First-principles data

CoNi2Ru2Si10 in R3m by r2SCAN → mean atomic volume 13.6 Å^3/atom
Ge2MgN4Pb in Cm, external pressure of 8 GPa by PBE → mean atomic volume 13.3 Å^3/atom
As2In3P in Imm2 by GFN1-xTB (tight binding) → mean atomic volume 27.5 Å^3/atom
Be2Ge in Fm-3m, +0.75% biaxial strain in the (110) plane by PBE → mean atomic volume 13.2 Å^3/atom
Ni2Pd in Immm, under biaxial strain of +2% in the (010) plane by MEAM (force field) → mean atomic volume 12.6 Å^3/atom
In2LaN3 in P-3m1, P-3m1 ordering, 33% unlike pairs by r2SCAN+SOC → mean atomic volume 14.4 Å^3/atom
NaPF6 in R-3 by LDA → mean atomic volume 10.6 Å^3/atom [expt.: NaPF6 (Fm-3m): volume 13.79 Å³/atom (diffraction)]
In4S5Se in C2 by LDA → mean atomic volume 21.9 Å^3/atom
SiSn in P3m1 by PBE → mean atomic volume 27.9 Å^3/atom
Ni2PtPd in C2/m, -3% biaxial strain in the (001) plane by EAM (force field) → mean atomic volume 12.6 Å^3/atom
AuGeN in P6_3mc by PBE → mean atomic volume 16.2 Å^3/atom
GeSi3W2 in C2/m, +1% uniaxial deformation along [100] by SevenNet-0 (machine-learned potential) → mean atomic volume 14.2 Å^3/atom
Sc3CdC in Pm-3m by PET-MAD-S 1.6 (machine-learned potential) → mean atomic volume 18.6 Å^3/atom
AlBInN3 in P3m1 by PBEsol → mean atomic volume 10.5 Å^3/atom
3C-silicon carbide by PBEsol → mean atomic volume 10.3 Å^3/atom [expt.: volume 10.35 Å³/atom (diffraction)]
N3Nb2Ta in P2_1/m, +1% uniaxial deformation along [001] by PET-OMat-S (machine-learned potential) → mean atomic volume 11.0 Å^3/atom